First-principles data

| formula | space group | system | experiment | functional | remark | result |
|---|---|---|---|---|---|---|
| monoclinic AlNbO4 (1 1 0) | - | - | - | r2SCAN | - | surface energy 0.98 J m⁻² |
| pyrochlore Y2Hf2O7 | Fd-3m | neutral vacancy on the O sublattice | - | r2SCAN | - | change in total supercell magnetisation on introducing a vacancy 0.00 μ_B |
| Rh5Ge2Si | Pbam | - | - | r2SCAN, from the Fermi surface | - | average plasma frequency ωp 2.63 eV |
| TiCr2 | Fd-3m | - | - | PBEsol | - | modulus of elasticity in shear 79 GPa; Young modulus 211 GPa |
| ScRuIn | P-62m | - | - | r2SCAN | - | magnetic moment per atom 0.00 Bohr magnetons per atom |
| CaAs2P (1 0 -1) | P-1 | - | - | r2SCAN+rVV10 | - | surface energy 0.81 J m⁻² |
| GaVO4 | I-4 | - | - | r2SCAN | - | volumetric mass density 2.63 g/cm^3; ΔE vs. competing phases 37 meV per atom; atomisation energy per atom 5.44 eV per atom |
| NaSb | P2_1/c | - | volume 29.80 Å³/atom (diffraction) | r2SCAN+rVV10 | - | V/N 29.2 A^3/atom |
| Y2Cu3 | Cmcm | - | - | r2SCAN | - | formation enthalpy -0.23 eV per atom |
| Ga7AlP8 | F-43m | W on Ga's site | - | the study of a defect in HSE06 (with r2SCAN's lattice and size correction) | - | EC − ED (HSE06) 1.18 eV; defect acceptor ionization energy EA − EV calculated with HSE06 1.59 eV; deepest defect level from the nearest band edge (HSE06) 1.09 eV |
| Hf15PtC8N8 | P1 | - | - | r2SCAN | - | magnetic moment per atom 0.00 Bohr magnetons per atom |
| ordered Ga0.25Al0.75N | Pm | - | - | r2SCAN | - | volumetric mass density 4.03 g/cm^3; ΔE vs. competing phases 4 meV per atom; atomisation energy per atom 5.48 eV per atom |
| CuSe2 | Pa-3 | - | - | r2SCAN | - | bulk modulus B 72 GPa |
| Ba2Pd3 | Cmce | (041) surface | - | r2SCAN | - | surface energy 0.75 J m⁻² |
| K2Nb3F9 | C2/m | - | - | r2SCAN | - | magnetic moment per atom 0.00 Bohr magnetons per atom |
| orthorhombic perovskite SrZrO3 | Pnma | - | formation enthalpy -1767.3 kJ/mol (298 K) | r2SCAN | - | formation enthalpy -3.59 eV per atom |
| SrCd2As2 | P-3m1 | - | - | r2SCAN | - | V/N 25.9 A^3/atom |
| Sr2FeUO6 | P21/c | - | - | r2SCAN+U | the crystal is unstable | energy cost of O2 loss 5.44 eV per molecule |
| Hf5IrSb2 (1 0 0) | I4/mcm | - | - | r2SCAN | - | work function Φ 4.15 eV |
| Mn3N | P6322 | - | - | optB86b-vdW | - | maximum local magnetic moment 1.63 μ_B; saturation magnetic polarisation Js 0.00 T; abs(P(EF)) 0.00 %; ferromagnetic stabilization energy relative to the lowest competing magnetic order -65 meV per magnetic atom |
| ordered ZnTe0.5Se0.5 (1 1 2) | P-4m2 | - | - | r2SCAN+rVV10 | - | VBM depth below vacuum 5.61 eV |
| NdMn6Ge6 | Amm2 | - | - | r2SCAN | - | volumetric mass density 7.18 g/cm^3; ΔE vs. competing phases 78 meV per atom; D(EF) 0.42 per eV per atom |
| La12Sn5S28 | P1 | (001) surface | - | r2SCAN+rVV10 | - | surface energy 0.76 J m⁻² |
| Bi3Ga5O12 | Ia-3d | - | - | r2SCAN | - | single-particle level of the hole polaron measured from the VBM 1.13 eV; hole self-trapping energy 0.39 eV |